DFT results

| formula | symmetry | system | observed | method | result |
|---|---|---|---|---|---|
| Rb31Ga(BF4)2Br24Cl6 | R3m | - | - | HSE06 hybrid DFT | calculated direct gap E$_{g}$^dir 4.98 eV |
| La$_{4}$BaSi$_{3}$ | #140 | - | - | r2SCAN meta-GGA | calculated bandgap energy 0.0 eV |
| In$_{2}$Ir$_{2}$Lu$_{3}$Dy$_{5}$ | #216 | - | - | DFT (PBEsol) | incompressibility 75 GPa |
| PtHo | #62 | - | - | r2SCAN meta-GGA | D$_{calc}$ 13.94 g cm⁻³; energy above the convex hull of competing phases -95 meV atom⁻¹; N(E$_{F}$) 0.52 per eV per atom |
| fluorite-type nickel disilicide | - | (110) surface, non-spin-polarized | - | r2SCAN meta-GGA | surface energy 1.2 J m⁻² |
| Bi$_{2}$Rb | #194 | - | - | r²SCAN+rVV10 | ΔE$_{f}$ -0.3 eV/atom |
| B2 YIr | Pm-3m | - | volume 19.65 Å³/atom (diffraction) | r2SCAN meta-GGA | average volume per atom 20 Å3/atom |
| AgGeF5 | C2/c | - | - | HSE06 hybrid DFT | calculated bandgap energy 4.4 eV |